Computed values

* In5Ni in I4/mcm, biaxial ε_∥ = +1.5%, (001) plane: r2SCAN meta-GGA lattice constant a 7.127 Å, lattice constant c 10.69 Å, density 7.739 g/cm³, mean distance to the nearest neighbour 2.842 Å, shortest distance from Ni to its first shell of neighbours 2.673 Å, longest distance from Ni to its first shell of neighbours 2.926 Å
* Hg3Mg3Se4Te2 in P3m1: r2SCAN meta-GGA lattice constant a 4.406 Å, lattice constant c 21.45 Å, density 5.736 g/cm³, mean distance to the nearest neighbour 2.649 Å, shortest distance from Mg to its first shell of neighbours 2.570 Å, longest distance from Mg to its first shell of neighbours 2.803 Å
* SiP2O7 (silicon pyrophosphate) in P63/m, biaxial ε_∥ = -2%, (0001) plane: GGA-PBEsol lattice constant a 4.644 Å, lattice constant c 12.12 Å, density 2.963 g/cm³, mean distance to the nearest neighbour 1.549 Å, shortest distance from P to its first shell of neighbours 1.519 Å, longest distance from P to its first shell of neighbours 1.569 Å; vs experiment: unstrained SiP2O7 (AIII, monoclinic, P21/c): density 3.046 g/cm³ (single crystal, X-ray density, X-ray diffraction)
* SnPb4Se2Te3 in Imm2: HSE06 hybrid DFT lattice constant a 4.473 Å, lattice constant b 6.379 Å, lattice constant c 22.46 Å, density 7.713 g/cm³, mean distance to the nearest neighbour 3.111 Å, shortest distance from Sn to its first shell of neighbours 3.017 Å
* NiCo3Hf2Si4 in P-4m2: GGA-PBEsol lattice constant a 3.693 Å, lattice constant c 9.560 Å, density 8.978 g/cm³, mean distance to the nearest neighbour 2.348 Å
* GaAl3In6P10 in Pm, biaxial ε_∥ = -3%, (100) plane: HSE06 hybrid DFT lattice constant a 7.146 Å, lattice constant b 3.926 Å, lattice constant c 16.24 Å, density 4.234 g/cm³, mean distance to the nearest neighbour 2.398 Å, shortest distance from Ga to its first shell of neighbours 2.318 Å
* Ni2Fe3Mn2 in I4mm, biaxial ε_∥ = -3%, (110) plane: GGA-PBEsol (remark: doubtful) lattice constant a 2.432 Å, lattice constant c 23.86 Å, density 9.305 g/cm³, mean distance to the nearest neighbour 2.373 Å, shortest distance from Ni to its first shell of neighbours 2.395 Å, longest distance from Ni to its first shell of neighbours 2.484 Å
* Ni2Mn3Cr in Amm2, at 12 GPa: r2SCAN meta-GGA lattice constant a 3.974 Å, lattice constant b 2.386 Å, lattice constant c 12.81 Å, density 9.141 g/cm³, mean distance to the nearest neighbour 2.384 Å, shortest distance from Mn to its first shell of neighbours 2.382 Å
* In2AgF7 in R-3m, uniaxially strained by -2.25% along [0001]: HSE06 hybrid DFT lattice constant a 3.846 Å, lattice constant c 31.41 Å, density 5.823 g/cm³, mean distance to the nearest neighbour 2.176 Å, shortest distance from Ag to its first shell of neighbours 2.502 Å, longest distance from Ag to its first shell of neighbours 2.725 Å
* Nb2S9 in C2/c: HSE06+D3 lattice constant a 10.54 Å, lattice constant b 12.39 Å, lattice constant c 7.863 Å, density 3.084 g/cm³, mean distance to the nearest neighbour 2.145 Å, β of the conventional cell 95.71 °
* Ta2HfS2Se4 in P3m1: r2SCAN+D3(BJ) lattice constant a 3.470 Å, lattice constant c 19.61 Å, density 7.474 g/cm³, mean distance to the nearest neighbour 2.579 Å, shortest distance from Hf to its first shell of neighbours 2.540 Å, longest distance from Hf to its first shell of neighbours 2.541 Å
* H4CuO2Cl2 in Pmna, at 2.5 GPa: r2SCAN+D3(BJ) lattice constant a 7.805 Å, lattice constant b 3.570 Å, lattice constant c 7.010 Å, density 2.898 g/cm³, mean distance to the nearest neighbour 1.324 Å, shortest distance from Cl to its first shell of neighbours 2.061 Å; vs experiment: H4CuO2Cl2 (eriochalcite, orthorhombic, Pmna) at ambient pressure: density 2.51 g/cm³; H4CuO2Cl2 (Pmna): a = 8.104, b = 3.757, c = 7.433 Å (diffraction, on the paper's own axes)
* Cu5Ag4Co in P3m1: GGA-PBEsol lattice constant a 2.694 Å, lattice constant c 21.67 Å, density 9.856 g/cm³, mean distance to the nearest neighbour 2.598 Å
* NiTi2ZrSi4 in Pm, biaxial ε_∥ = -1.2%, (001) plane: GGA-PBEsol lattice constant a 4.873 Å, lattice constant b 3.668 Å, lattice constant c 6.814 Å, density 4.945 g/cm³, mean distance to the nearest neighbour 2.400 Å, shortest distance from Si to its first shell of neighbours 2.220 Å
* IrB2 (iridium diboride) in Pmmn, at 15 GPa: r2SCAN meta-GGA lattice constant a 3.078 Å, lattice constant b 4.475 Å, lattice constant c 3.978 Å, density 12.96 g/cm³, mean distance to the nearest neighbour 1.899 Å, shortest distance from Ir to its first shell of neighbours 2.132 Å
* CuAg2PO4 in P1, uniaxially strained by +0.8% along [001]: HSE06 hybrid DFT lattice constant a 4.946 Å, lattice constant b 4.914 Å, lattice constant c 5.519 Å, density 5.819 g/cm³, mean distance to the nearest neighbour 1.781 Å, shortest distance from Ag to its first shell of neighbours 2.322 Å